How well do first-principles methods describe CsReF6 (R-3)?

Lattice constant c
- calculated, DFT (PBEsol): 8.049 Å
- experiment: 8.14 Å (diffraction)

Volume
- calculated, SevenNet-l3i5+D3(BJ) (machine-learned potential): 18.08 Å³/atom
- calculated, SevenNet-l3i5 (machine-learned potential): 19.8 Å³/atom
- calculated, DFT (PBEsol): 18.57 Å³/atom
- calculated, r2SCAN meta-GGA: 18.44 Å³/atom
- experiment: 18.11 Å³/atom (diffraction)

Lattice constant a
- calculated, DFT (PBEsol): 8.045 Å
- experiment: 7.853 Å (single crystal, 293 K, single-crystal XRD)